bismuth tellurochloride (BiTeCl) (P6₃mc, #186) by r2SCAN+rVV10, corrected for spin-orbit coupling → energy of formation -0.64 eV/atom; vs lab value: formation enthalpy = -165.2 kJ/mol (298 K, from decomposition vapour pressure data)
BaNd₂ZnO₅ (I4/mcm, #140) by DFT (PBEsol) → energy of formation -2.83 eV/atom
A15 Mo₃Ga by rev-vdW-DF2 → energy of formation -0.15 eV/atom; vs lab value: formation enthalpy = -66.4 kJ/mol (powder, high-temperature direct synthesis calorimetry)
ErPdSb (F-43m) by MS2 → energy of formation -1.14 eV/atom
rock-salt yttrium antimonide (Fm3̄m, #225) by r2SCANh → energy of formation -1.45 eV/atom; vs lab value: formation enthalpy = -53 kcal/mol (NaCl type)
zircon-type holmium orthovanadate by PBE0 → energy of formation -3.19 eV/atom
HoIr (Pm3̄m, #221) by DFT (PBE) → energy of formation -0.84 eV/atom; vs lab value: formation enthalpy = -161 kJ/mol (298 K, high temperature calorimetry)
Heusler Ni₂NbGa by PET-OMat (a learned potential that was trained on PBE), at its own relaxed structure and not DFT's → energy of formation -0.34 eV/atom
chalcopyrite magnesium silicon phosphide by SCAN → energy of formation -0.53 eV/atom
bismuth tungstate (Bi₂WO₆) (Pca2₁, #29) by SCAN → energy of formation -1.74 eV/atom; vs lab value: formation enthalpy = -1441 kJ/mol (oxide-melt solution calorimetry)
Hf₃Ge₂ (P4/mbm, #127) by rVV10 → energy of formation -0.60 eV/atom
Sr₂ZnSn₂OS₆ (P4̄2₁m, #113) by HSE06 hybrid DFT → energy of formation -1.33 eV/atom
BaMgF4 (Cmc21) by revTPSS → energy of formation -3.69 eV/atom
sodium hexatitanate (Na₂Ti₆O₁₃) (C2/m, #12) by DFT (PBE) → energy of formation -2.90 eV/atom; vs lab value: formation enthalpy = -6320 kJ/mol (powder, 298.15 K, hydrofluoric acid solution calorimetry)
antimony(III) oxide (Sb₂O₃) (Fd3̄m, #227) by r2SCAN0 → energy of formation -1.38 eV/atom; vs lab value: formation enthalpy = -344.3 kcal/mol for Sb4O6 (senarmontite, 298 K)
linnaeite (tricobalt tetrasulfide) by OFR2 → energy of formation -0.55 eV/atom; vs lab value: formation enthalpy = -0.5145 eV/atom (linnaeite, 298 K)
zircon-type europium orthovanadate by revPBE → energy of formation -2.60 eV/atom
AgPd(IO₃)₃ (P1̄, #2) by r2SCAN meta-GGA → energy of formation -0.30 eV/atom
HfB2O5 (P21/c) by LAK → energy of formation -3.01 eV/atom
SrMg₃SiN₄ (I4₁/a, #88) by HSE06 hybrid DFT → energy of formation -1.05 eV/atom
1T-palladium ditelluride by DFT (PBEsol) → energy of formation -0.37 eV/atom; vs lab value: formation enthalpy = -75.75 kJ/mol, or -0.2617 eV/atom (298.15 K, solution calorimetry)
GdC2 (I4/mmm) by rev-vdW-DF2 → energy of formation -0.28 eV/atom; vs lab value: formation enthalpy = -25 kcal/mol, or -0.361 eV/atom (298 K)
NaAsS2 (P21/c) by SCAN → energy of formation -0.74 eV/atom
monoclinic CaSi₂O₅ by DFT (PBE) → energy of formation -2.83 eV/atom; vs lab value: CaSi2O5 (P-1): formation enthalpy = -3.217 eV per atom (by high-temperature oxide melt calorimetry)